Computed values

Task: estimate the hybrid DFT (HSE06) result for NaHg2O2Br [C2/c].
Answer: calculated bandgap energy 2.74 eV

Task: estimate the hybrid DFT (HSE06) result for monoclinic Rb2SF6 [Pc, No. 7].
Answer: calculated bandgap energy 6.69 eV

Q: What does r²SCAN+rVV10 give for tetragonal GaNi8Si [P4/m, No. 83]?
A: The calculated bandgap energy is 0.00 eV.

Task: estimate the DFT-PBE result for orthorhombic Re2Mg3B10 [Cmmm, No. 65].
Answer: calculated bandgap energy 0.00 eV

Task: estimate the DD-r²SCANH result for NaBF4 [I-42m].
Answer: calculated bandgap energy 15.28 eV

Task: estimate the DFT (r2SCAN) result for hexagonal Ru3GdSi2 [P6/mmm, No. 191].
Answer: calculated bandgap energy 0.00 eV

Task: estimate the DFT-PBE result for orthorhombic WVZr [Cmcm, No. 63].
Answer: calculated bandgap energy 0.00 eV

Task: estimate the hybrid DFT (HSE06) result for tetragonal InBaLiAs2 [I-4m2, No. 119].
Answer: calculated bandgap energy 0.95 eV

Task: estimate the HSE06+D3 result for rhombohedral Pb2AsO3Cl [R3, No. 146].
Answer: calculated bandgap energy 3.22 eV

Q: What does HSE06+D3 give for monoclinic BeIF [P21/c, No. 14]?
A: The calculated bandgap energy is 6.01 eV.

In the lab, Ga2O3 (R-3c) shows a band gap of 5.1 eV (α, corundum).
Task: estimate the hybrid DFT (HSE06) result for alpha-gallium(III) oxide.
Answer: calculated bandgap energy 4.64 eV

When LiGaSe2 (Pna21) is measured, the band gap is 3.3 eV (powder, diffuse reflectance).
Q: What does hybrid DFT (HSE06) give for LiGaSe2 [Pna21]?
A: The calculated bandgap energy is 3.21 eV.

Task: estimate the DFT (r2SCAN) result for rhombohedral LuLa4S4Cl [R-3m, No. 166] (nonmagnetic calculation).
Answer: calculated bandgap energy 0.00 eV

Task: estimate the DFT (r2SCAN) result for cubic ZnPdLu2 [Fm-3m, No. 225].
Answer: calculated bandgap energy 0.00 eV

Q: What does hybrid DFT (HSE06) give for trigonal Pt2TlSe3 [P-3m1, No. 164]?
A: The calculated bandgap energy is 0.99 eV.

Q: What does DFT (r2SCAN) give for orthorhombic Rb2O7Cl [Pmn21, No. 31]?
A: The calculated bandgap energy is 1.79 eV.